LDA gives elemental barium [Im-3m] an atomic volume of 53.8 Å^3/atom. As measured, it has a volume of 63.44 Å³/atom (300 K, diffraction).